According to r2SCAN, monoclinic copper monoxide has a density of states within about 0.4 eV of the Fermi level of 0.565 states/eV per atom.
According to vdW-DF3-opt1, Pd5Bi (Cmme) has a density of states within about 0.4 eV of the Fermi level of 0.822 states/eV per atom.
According to r2SCAN, Nb8AlCr3Mo4 (Pm-3m, No. 221) (on the lattice of Nb8Ta3AlMo4) has a density of states within about 0.4 eV of the Fermi level of 0.969 states/eV per atom.
According to BEEF-vdW, Cu3IrCd8 (Pm-3m, No. 221) has a density of states within about 0.4 eV of the Fermi level of 0.419 states/eV per atom, a shear modulus (Hill average) of 5.71 GPa, a Young's modulus (Hill average) of 16.49 GPa, an elastic constant C11 of 63.87 GPa, an elastic constant C12 of 42.67 GPa and an elastic constant C44 of 3.67 GPa.
At the HSE06 level, Fe9Al2Ge (P-3m1, No. 164) shows a density of states within about 0.4 eV of the Fermi level of 0.447 states/eV per atom, a spin polarisation near the Fermi level of -43.29 % and a largest spin moment on one atom of 2.993 μB.
At the HSEsol level, W3Te4 (P6_3/m, No. 176) shows a density of states within about 0.4 eV of the Fermi level of 0.403 states/eV per atom.
According to r2SCAN+rVV10, Ta4ReTe10 (Cm, No. 8) (-1% biaxial strain in the (001) plane) has a density of states within about 0.4 eV of the Fermi level of 0.461 states/eV per atom, an energy relative to the unstrained cell of 1.627 meV/atom and a mean in-plane stress, positive in tension of -0.938 GPa.
At the HISS level, V6MnCo (Cmmm) (at 10 GPa) shows a density of states within about 0.4 eV of the Fermi level of 0.610 states/eV per atom.
According to r2SCAN, SrCoPdO6 (P-31m) (remark: doubtful: a missing or small moment may come from starting with too little spin, or none) has a density of states within about 0.4 eV of the Fermi level of 0.620 states/eV per atom, a spin polarisation near the Fermi level of -29.71 % and an energy relative to the P312 order of 18.25 meV/atom.
According to r2SCAN, orthorhombic molybdenum hemicarbide (+1.5% biaxial strain in the (100) plane, other dimensions held) has a density of states within about 0.4 eV of the Fermi level of 0.555 states/eV per atom and a mean in-plane stress, positive in tension of 9.557 GPa.
According to v2-sregTM, ordered TiSe1.5Te0.5 (P-6m2, No. 187) has a density of states within about 0.4 eV of the Fermi level of 0.612 states/eV per atom.
At the vdW-DF2 level, ordered Zr0.5Ti0.5N (C2, No. 5) shows a density of states within about 0.4 eV of the Fermi level of 0.438 states/eV per atom.
At the v2-sregTM level, As8Te3 (R-3m, No. 166) (remark: doubtful: the k-mesh, or the interpolation on it, may be too coarse) shows a density of states within about 0.4 eV of the Fermi level of 0.188 states/eV per atom.
According to r2SCAN, Sc2Hf2Pd9Pt3 (Cm, No. 8) has a density of states within about 0.4 eV of the Fermi level of 0.463 states/eV per atom and an energy relative to the I4/mmm order of 1.901 meV/atom.
According to MS0, Sc3As4 (I-43d, No. 220) (on the lattice of U3As4) has a density of states within about 0.4 eV of the Fermi level of 0.662 states/eV per atom.
According to r2SCAN, IrO2 (Pa-3) has a density of states within about 0.4 eV of the Fermi level of 0.612 states/eV per atom, a shear modulus (Hill average) of 157.0 GPa, a Young's modulus (Hill average) of 406.0 GPa, an elastic constant C11 of 504.9 GPa, an elastic constant C12 of 237.4 GPa and an elastic constant C44 of 174.8 GPa.
At the r2SCAN level, Rh3Ni3Ag2Al8 (P4/mmm, No. 123) shows a density of states within about 0.4 eV of the Fermi level of 0.390 states/eV per atom.
According to HSE06, In8O8Te3S (P4/mmm, No. 123) (on the lattice of Bi8O8Te3S) has a density of states within about 0.4 eV of the Fermi level of 0.167 states/eV per atom.
According to PBEsol, W6Mo3Cr3C7N5 (P1, No. 1) (+1% biaxial strain in the (001) plane, other dimensions held) has a density of states within about 0.4 eV of the Fermi level of 0.339 states/eV per atom, an energy relative to the unstrained cell of 5.140 meV/atom and a mean in-plane stress, positive in tension of 8.347 GPa.
According to HSE06, CuGeSiP3 (Cm, No. 8) (-2.25% biaxial strain in the (100) plane) has a density of states within about 0.4 eV of the Fermi level of 0.073 states/eV per atom.
According to LDA, nickelphosphide (trinickel phosphide) (+2.4% uniaxial strain along [001]) has a density of states within about 0.4 eV of the Fermi level of 0.642 states/eV per atom.
At the mBEEF level, MoFeGa (Imm2) (spins parallel) shows a density of states within about 0.4 eV of the Fermi level of 0.580 states/eV per atom, a spin polarisation near the Fermi level of 2.07 % and a largest spin moment on one atom of 1.740 μB.
According to rVV10, Cr2OTeCl2 (Pmmn) (at 1 GPa) has a density of states within about 0.4 eV of the Fermi level of 0.486 states/eV per atom, a spin polarisation near the Fermi level of 85.35 % and a largest spin moment on one atom of 2.972 μB.
At the PBEsol level, Sc2Ni2Ge3 (Cmcm) (-0.5% biaxial strain in the (001) plane) shows a density of states within about 0.4 eV of the Fermi level of 0.455 states/eV per atom, an energy relative to the unstrained cell of 0.598 meV/atom and a mean in-plane stress, positive in tension of -1.211 GPa.
Experiment gives Mn3Pt (Pm-3m) an ordered moment of 3 μB (for Mn, 77 K, neutron powder diffraction). At the WC level, Mn3Pt (P-4m2, No. 115) shows a density of states within about 0.4 eV of the Fermi level of 1.050 states/eV per atom and a largest spin moment on one atom of 2.615 μB.
At the r2SCAN+rVV10 level, ordered Ta0.5Nb0.5Ni2 (P-3m1, No. 164) shows a density of states within about 0.4 eV of the Fermi level of 1.237 states/eV per atom.
When MnAlGe (Cu2Sb type, P4/nmm) is measured, the ordered moment is 1.7 μB (for Mn, M(I) site). According to SOGGA, manganese aluminum germanide (Pmmn, No. 59) (spins up-up-down-down) has a density of states within about 0.4 eV of the Fermi level of 0.556 states/eV per atom and a largest spin moment on one atom of 1.931 μB.
According to r2SCAN, Sr3MnN3 (P63/m) (+0.5% biaxial strain in the (0001) plane) has a density of states within about 0.4 eV of the Fermi level of 0.404 states/eV per atom, a largest spin moment on one atom of 1.395 μB, an energy relative to the unstrained cell of 0.119 meV/atom and a mean in-plane stress, positive in tension of 0.531 GPa.
According to HSE06, Rh3Ni3Ru2Al8 (P4/mmm) (+1% biaxial strain in the (001) plane, other dimensions held) has a density of states within about 0.4 eV of the Fermi level of 0.246 states/eV per atom, an energy relative to the unstrained cell of 3.646 meV/atom and a mean in-plane stress, positive in tension of 4.491 GPa.
According to PBEsol, ordered Hf0.5Ti0.5Ag5 (I4/mmm, No. 139) (+0.5% uniaxial strain along [001]) has a density of states within about 0.4 eV of the Fermi level of 0.558 states/eV per atom, an energy relative to the unstrained cell of 0.112 meV/atom and a uniaxial stress, positive in tension of 0.339 GPa.
At the PBEsol level, Ca2LaIn9 (P4/mmm, No. 123) shows a density of states within about 0.4 eV of the Fermi level of 0.496 states/eV per atom.
According to r2SCAN+rVV10, Zr4Pt2NiPd (P1, No. 1) (P1 order with 56% unlike pairs) has a density of states within about 0.4 eV of the Fermi level of 0.748 states/eV per atom.